Calculated properties

DFT-PBE gives trigonal CdZn2S3 (P3m1) ((0001) in-plane biaxial strain of -2.4%) an average volume per atom of 21.3 Å^3/atom.

PBE+D3(BJ) gives 3R-InSe (-2% axial strain in the [11-20] direction) an average volume per atom of 29.0 Å^3/atom.

DFT-PBE gives tetragonal MnAuAl4 (I422) an average volume per atom of 16.4 Å^3/atom.

DFT-PBE predicts that tetragonal TbMnIrAs2 (P4/nmm) has an average volume per atom of 18.4 Å^3/atom.

PET-OMat-S (machine-learned potential) predicts that TaNbMo2 (C2/m) has an average volume per atom of 16.9 Å^3/atom.

PET-OMat-S (machine-learned potential) predicts that monoclinic Ti2TaVGe2Si6 (C2) (-1% axial strain in the [010] direction) has an average volume per atom of 14.3 Å^3/atom.

DFT-PBE predicts that tetragonal ZrAl3 (8 GPa) has an average volume per atom of 16.3 Å^3/atom. When ZrAl3 (I4/mmm) at ambient pressure is measured, the volume is 17.28 Å³/atom (diffraction).

PET-OMAD-S (machine-learned potential) gives In4Ga2P3As3 (Cm) an average volume per atom of 24.9 Å^3/atom.